TiIrCoAl (F-43m, #216) / SevenNet-l3i5 (machine-learned potential) / polycrystalline longitudinal sound velocity: 4.794 km s⁻¹ / isotropic aggregate V_S: 1.551 km s⁻¹ / θ_D^el: 219.9 K
Sr2MgP2 (Cmc21, #36) / r²SCAN / effective mass of electrons: 0.39 m_0
SrCaAg3In (Cm, #8) / GAM / electronic DOS in a window of about ±0.4 eV centered on the Fermi energy: 0.557 states/eV per atom / mixing energy relative to Sr2Ag3In and Ca2Ag3In in the Cm structure: 5.330 meV/atom
Zn2Y2Cu2As3P (Cm, #8) / WC (remark: doubtful: it includes the strain energy of another functional's geometry) / ΔE_f: -0.7 eV atom⁻¹
CuAgCdSnS2Se2 (P1, #1) / HSE / ΔE_f: -0.5 eV atom⁻¹
Y2Se2Te (Immm, #71) / r²SCAN (remark: doubtful) / hole eff. mass (directional harmonic avg.): 0.347 m_0
K4BaSnSe2Te2 (Pm, #6) / GGA-PBEsol / static dielectric constant κ: 10
Rb2PBr5 (I4mm, #107) / PBEsol+D3(BJ) / ΔE_f: -1.3 eV atom⁻¹
HfRhNiCu (Pmmm, #47), (001) plane strained biaxially by -1.6% / r²SCAN / volume: 14 Å³ per atom
AgCu (Pmma) / PBEsol+D3(BJ) / electronic DOS in a window of about ±0.2 eV centered on the Fermi energy: 0.320 states/eV per atom / mean Fermi velocity ⟨v_F⟩: 9.960 10⁵ m/s
Zn6Se2TeS3 (P1, #1) / DSH / theoretical band gap: 3.0 eV
NiRh2 (I4/mmm) / HSE / electronic DOS in a window of about ±0.2 eV centered on the Fermi energy: 0.854 states/eV per atom / mean Fermi velocity ⟨v_F⟩: 5.619 10⁵ m/s / Hill shear modulus: 140.0 GPa / VRH Young's modulus: 356.5 GPa / elastic modulus C11: 447.6 GPa / elastic modulus C12: 144.8 GPa
MnPtCu2 (I4/mmm, #139), uniaxially strained by +4.5% along [110] / PET-OMat-S (machine-learned potential) / lowest q = 0 optical phonon frequency ν_opt (minus sign if imaginary): 137.2 cm-1
HfMoNb2Ge2 (I4mm) / r2SCAN+SOC / theoretical band gap: 0.0 eV
BaCdSn2Se4 (C2/m) / HSE / theoretical lowest direct bandgap: 1.688 eV / hole eff. mass (directional harmonic avg.): 0.426 m_0
In3Al3AsN4Sb (Cm, #8) / HSE (remark: doubtful: it includes the strain energy of another functional's geometry) / ΔE_f: -0.3 eV atom⁻¹
CdSnZn2Te4 (C2/m, #12), +3% equibiaxial strain in (010), other strain components zero / PET-OMat-S (machine-learned potential) (remark: without LO-TO splitting) / highest phonon wavenumber at q = 0 (without LO–TO splitting): 129 cm-1
NaYIn2Br6 (R3) / r2SCAN+rVV10 / volume: 33 Å³ per atom
Si2SeS3 (P-3m1, #164) / rVV10 / effective mass of electrons: 0.38 m_0
zincblende lithium fluoride / PBEsol+SOC / volume: 10 Å³ per atom; vs measured: LiF (Fm-3m): volume 8.17 Å³/atom (diffraction)
NaLiCdSnS3Se (P1, #1) / HSE / ΔE_f: -0.9 eV atom⁻¹
Sc2InAlN4 (R-3m, #166), (0001) plane strained biaxially by +1.5% / DFT-LDA / theoretical band gap: 1.2 eV
PtNiGeSi (Pmn21, #31) / GGA-PBEsol / ΔE_f: -0.5 eV atom⁻¹
Cs3F2Br (P-3m1, #164), -4.5% equibiaxial strain in (10-10), other strain components zero / PBEsol+D3 / theoretical band gap: 4.6 eV
Ir5Rh3 (P4/mmm, #123) / HISS / theoretical band gap: 0.0 eV
NiAs-type scandium monotelluride (P63/mmc, #194), uniaxially strained by +2% along [1-100] / DFT-LDA / lowest q = 0 optical phonon frequency ν_opt (minus sign if imaginary): 123.9 cm-1
FeCuC5N6O (I4mm), +2.4% biaxial strain in the (001) plane / PBEsol+U / net magnetization: 0.1 μB/atom
KLaS2 (P63/mmc) / DFT-LDA / theoretical lowest direct bandgap: 2.579 eV
PbCd3Se2S2 (C2, #5) / r²SCAN / hole eff. mass (directional harmonic avg.): 1.176 m_0 / maximum zone-centre vibrational frequency of the computational cell: 284.1 cm-1 / mixing energy relative to PbCd3Se4 and PbCd3S4 in the I-42m structure: -5.377 meV/atom
chromium diarsenide (C2/m, #12) / HSEsol / theoretical band gap: 0.0 eV
NbPd2Pt (P4/mmm) / r²SCAN / volume: 15 Å³ per atom
Ca2NiPt3 (R-3m, #166) / GGA-PBEsol / elastic modulus C33: 223.2 GPa / elastic modulus C44: 50.87 GPa / ν_H: 0.304 / polycrystalline longitudinal sound velocity: 4.418 km s⁻¹ / isotropic aggregate V_S: 2.344 km s⁻¹ / θ_D^el: 301.2 K